First-principles data

Formula	Space group	Case	Theory	Remark	Result	observed
α-tin(II) oxide	-	two-dimensional structure, 2L	r2SCAN+D3(BJ)	-	electron affinity χ 3.48 eV	SnO (P4/nmm): electron affinity = 3.8 eV (printed film about 4 nm thick, UPS)
AlHfN2F	#187	(11-20) surface plane, 10.0 Å thick layer	optB88-vdW	-	ionization potential 4.55 eV	-
Cu2NiSn	#63	(001) surface plane, 6.5 Å thick layer	RPBE	-	WF 4.40 eV	-
indium gallium zinc oxide (InGaZnO4)	#160	-	LDA	-	cell parameter a 3.278 Å; c lattice constant 25.48 Å; density ρ 6.593 g/cm3; average nearest-neighbour interatomic distance 1.960 Å; separation of the closest pair of atoms 1.893 Å	InGaZnO4 (R-3m): density = 6.1 g/cm³ (single crystal, epitaxial film, X-ray reflectivity)
Ge3Sn2SiN8	R-3m	neutral N vacancy (next to 2 Ge, 1 Si and 1 Sn), 28-atom cell, from the pure elements	LAK	doubtful: it includes the strain energy of another functional's geometry	E_form 2.43 eV	-
WTiSe2Te2	#187	-	LDA	-	mean density of states in a window of roughly ±0.4 eV centred on EF 0.497 states/eV per atom	-
MgAgAs-type LuAuSn	-	-	PET-OMAD-S (machine-learned potential)	-	formation energy -0.82 eV/atom	-
PtPdSi	P-62m	(10-10) surface, 11.1 Å film	PBEsol	-	surface energy per unit area 1.85 J m-2	-
LiAgF4	#14	(001) surface plane, 4.0 Å thick layer	PBEsol	-	average nearest-neighbour interatomic distance 1.870 Å; height difference between the highest and lowest nuclei in the film 2.706 Å; separation of the closest pair of atoms 1.851 Å	-
Nb2CSn MAX phase	-	neutral C-on-Sn antisite defect (C_Sn), 32-site supercell	r²SCAN	-	mean density of states in a window of roughly ±0.4 eV centred on EF 0.440 states/eV per atom	-
Ge3C	P-4m2	-	PBEsol	-	mean density of states in a window of roughly ±0.4 eV centred on EF 0.142 states/eV per atom; polycrystalline shear modulus in the Voigt-Reuss-Hill approximation 63.67 GPa; VRH Young's modulus 158.6 GPa; mixing enthalpy (reference states: C and Ge, both in space group Fd-3m) 529.5 meV atom⁻¹; isotropic Poisson ratio (VRH) 0.246; longitudinal sound speed in the polycrystalline material 5.790 km/s	-
NaLaOSe	R3m	-	PBE0@PBE	-	calculated lowest direct bandgap 3.721 eV	-
NiRhCuAl	Pmm2	(110) surface, 4.3 Å film	MACE-MPA-0 (machine-learned potential)	-	surface energy per unit area 1.30 J m-2	-
C7Si	P3m1	-	PBEsol	-	calculated lowest direct bandgap 3.047 eV	-
CaMg3	#225	Zn at the Mg position (Zn_Mg) (next to 8 Mg), 1-in-24 replacement	r²SCAN	-	energy of substitution 0.26 eV	-
InYAl2N4	#156	neutral In vacancy (V_In), 32-site supercell	LDA	-	total magnetization of the cell 3 μB; maximum site-projected spin moment 0.736 μB	-
antiperovskite Ca3PbO	#221	-	MACE-MPA-0 (machine-learned potential)	-	longitudinal sound speed in the polycrystalline material 4.706 km/s; polycrystalline shear wave velocity 2.881 km/s; ΘD (elastic) 330.1 K	-
Li2Ga2AlGe	#1	-	PBEsol	-	volume 17.6 Å^3/atom	-
YAuPb	-	(110) film, about 10 Å thick	PBEsol	-	cell parameter a 4.760 Å; unit-cell edge length b 6.731 Å; average nearest-neighbour interatomic distance 2.867 Å; thickness t measured between outermost atomic centres 7.738 Å	-
B1 yttrium(III) phosphide	-	-	PBE	-	volume 22.8 Å^3/atom	volume = 22.57 Å³/atom (diffraction)
MgSnAs2	-	(11-20)-oriented slab, slab thickness of about 9 Å, indexed in the ordered cell, As atoms nearest the surface replaced with Sb	PBE	-	calculated band-gap energy 0.43 eV	-
C2Si3	#8	B at the Si position (B_Si) (site 2 of 6), 16.7% B doping	GFN1-xTB (tight binding)	-	mean density of states in a window of roughly ±0.4 eV centred on EF 0.188 states/eV per atom	-
zircon (ZrSiO4)	-	(110) surface plane, 7.1 Å thick layer	PBE0@PBE	-	calculated lowest direct bandgap 6.885 eV	-
NiCuAl2	#8	(010) surface plane, 5.8 Å thick layer	PBE	-	WF 4.15 eV	-
Cu3Au-type VPt3	-	(111) surface plane, 6.8 Å thick layer	r²SCAN	doubtful	WF 5.17 eV	-
A15 trivanadium silicide	#223	Zn at the Si position (Zn_Si), 12.5% Zn doping	PW91	doubtful	mean density of states in a window of roughly ±0.4 eV centred on EF 1.221 states/eV per atom	-
GaAlInP3	#156	Mg at the Al position (Mg_Al), 1-in-4 replacement	r²SCAN	-	energy of substitution 1.05 eV	-
NaCl-type tin antimonide	-	(001) surface plane, 9.3 Å thick layer	PBE	-	WF 4.24 eV	-
CsFeSe2	#71	-	PBE	doubtful: the average over energy may be far from the value at the Fermi level itself, and can even change the other way	spin polarization around the Fermi energy 50.90 %	-
KF	Fm-3m	-	r²SCAN	-	cell parameter a 5.318 Å; density ρ 2.565 g/cm3; average nearest-neighbour interatomic distance 2.659 Å; average distance between K and its 6 nearest neighbours 2.659 Å	a = 5.35 Å (experimental value quoted from Bührer), density = 2.49 g/cm³ (initial density of shock specimen)
SnSi2HfO8	#47	-	PBE	-	directionally averaged hole effective mass (harmonic mean) 1.535 m_e	-
B1 tantalum(IV) carbide	-	(110) surface plane, 4.7 Å thick layer	PBEsol	doubtful: the k-mesh, or the interpolation on it, may be too coarse	mean density of states in a window of roughly ±0.2 eV centred on EF 0.674 states/eV per atom	-